{"compound": "Al1 In1 S2", "space_group": "R3m", "method": "r²SCAN with independent particles and HSE06's gap", "polarization anisotropy of the absorption onset [eV]": 0.59, "high-frequency dielectric constant ε_∞ in the independent-particle approximation": 6.22, "theoretical maximum solar cell efficiency for a film 500 nm thick [%]": 4.7, "α(589 nm) [per μm]": 0.00}
{"compound": "Ti2 Zr1", "space_group": "C2/m", "system": "(001)-oriented surface", "method": "DFT (r2SCAN)", "electron work function [eV]": 4.0}
{"compound": "Cu2 Ge1 S1 Te2", "space_group": "Imm2", "method": "DFT (r2SCAN)", "cell volume per atom [A^3/atom]": 24}
{"compound": "Al3 Hf2 Ir1", "space_group": "P21/m", "system": "(10-1)-oriented surface", "method": "DFT (r2SCAN)", "surface formation energy [J m⁻²]": 1.7}
{"compound": "Bi1 Na2 Sn1", "space_group": "P4/mmm", "method": "r²SCAN+rVV10", "cell volume per atom [A^3/atom]": 27}
{"compound": "Bi2 O7 Ti2", "space_group": "P32", "system": "gap: own, wavelength: 589, thickness: 500", "method": "r²SCAN with independent particles and r²SCANh's gap, where absorption reaches 1 per μm", "E(α = 1 μm⁻¹) [eV]": 3.76}
{"compound": "Fe3 Re1 Si4", "space_group": "P4/mmm", "method": "DFT (r2SCAN)", "cell volume per atom [A^3/atom]": 11}
{"compound": "Ge2 Hf3 N10 Sc4", "space_group": "P-3m1", "method": "DFT (r2SCAN)", "total magnetic moment per atom [Bohr magnetons per atom]": 0.0}
{"compound": "Ga1 Hf3 N2", "space_group": "P63/mmc", "method": "r²SCAN+rVV10, for the best-conducting or the mean polarisation", "remark": "above a zero of ε1 at 0.43 eV that is too damped to count", "energy ħω_pl of the lowest plasma resonance (highest-conductivity or mean polarisation) [eV]": 15.90}
{"compound": "Ba1 Ge1 Li2 Se4", "space_group": "I-42m", "method": "r²SCAN+rVV10", "cell volume per atom [A^3/atom]": 25}
{"compound": "Cu2 K2 S4 Ti1", "space_group": "P42/mcm", "method": "TASK", "calculated energy difference ΔE_g between the smallest direct and fundamental band gaps in TASK [eV]": 0.11}
{"compound": "Ag2 S4 Sn1 Zn1", "space_group": "I-42m", "method": "r²SCAN+rVV10", "E_form [eV atom⁻¹]": -0.5}
{"compound": "As1 Be1 Bi1 Cs4", "space_group": "P21/m", "system": "temperature: 300", "method": "Boltzmann equation in r²SCAN+rVV10", "average κ_lat (r2SCAN+vdW, 300 K) [W/(m·K)]": 0.45, "smallest principal value of the lattice thermal conductivity tensor at room temperature from the Boltzmann transport equation with r²SCAN [W/(m·K)]": 0.44, "lattice thermal conductivity anisotropy ratio κ_max/κ_min at room temperature (BTE, r2SCAN)": 1.06, "mean relative phonon linewidth at room temperature (BTE, r2SCAN) [%]": 4.99, "fraction of the phonon thermal conductivity carried by interband tunneling at room temperature (r2SCAN BTE) [%]": 19.57}
{"compound": "Gd1 O2 Te1 Y1", "space_group": "I4mm", "method": "DFT (r2SCAN)", "ρ [g/cm³]": 6.91, "energy above the convex hull of competing phases [meV atom⁻¹]": 1, "cohesive energy of the solid [eV atom⁻¹]": 6.44}
{"compound": "Ba2SrCoO4(O2)", "space_group": "P-1", "method": "r²SCAN+U", "incompressibility [GPa]": 62}
{"compound": "As3 Bi4 Te1", "space_group": "Pm", "method": "Meep, on r²SCAN", "dense-line contrast of the mask [%]": 94.1, "reticle-induced offset in best focus between two pitches [nm]": 13.3}
{"compound": "Cd2 Cs2 Ga2 K1 Rb2 Se8 Tl1", "space_group": "P21", "method": "DFT (r2SCAN)", "ρ [g/cm³]": 4.65, "energy above the convex hull of competing phases [meV atom⁻¹]": 7, "cohesive energy of the solid [eV atom⁻¹]": 2.98}
{"compound": "Cu1 Ga1 Hg2 Te4", "space_group": "I-4", "method": "hybrid DFT (HSE06)", "calculated electronic band gap [eV]": 0.6}
{"compound": "Br3 Ge1 I3 Na2 Sn1", "space_group": "P21/m", "method": "DD-r²SCANH with spin-orbit coupling", "calculated electronic band gap [eV]": 3.8}
{"compound": "B1 C4 Sc4", "space_group": "I4/mmm", "system": "spin-orbit: if heavy", "method": "isotropic Eliashberg theory in r²SCAN", "r2SCAN-based isotropic Migdal–Eliashberg critical temperature corrected for spin-orbit interaction where applicable [K]": 0.0}
{"compound": "Co1 K1 Ni2 O6", "space_group": "P1", "method": "r²SCAN+U", "cell volume per atom [A^3/atom]": 12}
{"compound": "Al1 Au1 Te4 Zn2", "space_group": "I-42m", "method": "DFT (r2SCAN)", "ρ [g/cm³]": 6.13, "energy above the convex hull of competing phases [meV atom⁻¹]": 24, "cohesive energy of the solid [eV atom⁻¹]": 2.84}
{"compound": "TiTa3O6", "space_group": "R-3", "method": "r²SCAN+U", "ρ [g/cm³]": 8.75, "energy above the convex hull of competing phases [meV atom⁻¹]": 10}
{"compound": "Cu2ZnI4", "space_group": "I-42m", "method": "r²SCAN+rVV10", "total magnetic moment per atom [Bohr magnetons per atom]": 0.0}
{"compound": "Al1 Ga2 Li1", "space_group": "P4/mmm", "method": "DFT (r2SCAN)", "cell volume per atom [A^3/atom]": 16}
{"compound": "B1 Cu3 K4 O5", "space_group": "P21/m", "system": "temperature: 300", "method": "r²SCAN+U", "lattice thermal conductivity along the most conductive direction at room temperature (BTE, r2SCAN+U) [W/(m·K)]": 0.96, "κ_l,avg (300 K, isotopically pure, BTE, r²SCAN+U) [W/(m·K)]": 0.88, "r2SCAN+U BTE 4ph share of heat-carrying phonon scattering at room temperature [%]": 24.6, "phonon mean free path at 50% cumulative lattice thermal conductivity at room temperature (BTE, r2SCAN+U) [nm]": 9.8, "BTE-calculated LTC along the a axis at room temperature using r2SCAN+U [W/(m·K)]": 0.79, "b-axis κ_L at room temperature from the phonon BTE with r2SCAN+U [W/(m·K)]": 0.90}
{"compound": "K2NiF6", "space_group": "P-3m1", "method": "DFT (r2SCAN)", "total magnetic moment per atom [Bohr magnetons per atom]": 0.0}
{"compound": "B3 O6 Tb1", "space_group": "Ibam", "method": "DFT (r2SCAN)", "cell volume per atom [A^3/atom]": 10, "observed": "B3 O6 Tb1 (C2/c): volume 9.72 Å³/atom (293 K, diffraction)"}
{"compound": "Ba1 Ga2 Ge15 In6 Sr3", "space_group": "R3", "system": "(21-31)-oriented surface", "method": "DFT (r2SCAN)", "remark": "perhaps lowered by a distortion", "surface formation energy [J m⁻²]": 0.7}
{"compound": "Ca4Ta3NbN8", "space_group": "P63/mmc", "method": "DFT (r2SCAN)", "rigidity modulus [GPa]": 135, "Young's modulus E [GPa]": 336}
{"compound": "BaSnS", "space_group": "P4/nmm", "method": "r²SCAN+rVV10", "minimum ħω_p over polarizations [eV]": 1.78, "middle principal plasma frequency normalised by the highest": 1, "solar absorptance α_s (flat surface) [%]": 45, "luminous transmittance in daylight (10 nm film) [%]": 57, "−ε′/ε″ (633 nm)": 0.69, "reflectance at 633 nm [%]": 57}
{"compound": "MnCO3", "space_group": "P2/c", "method": "r²SCAN+U", "highest magnetic moment on any atom [Bohr magnetons]": 4.28, "μ_0M [T]": 0.00, "energy change from FM to the most stable non-FM ordering [meV per magnetic atom]": -8, "observed": "MnCO3 (calcite, R-3c): ordered moment 5 μB (for Mn)"}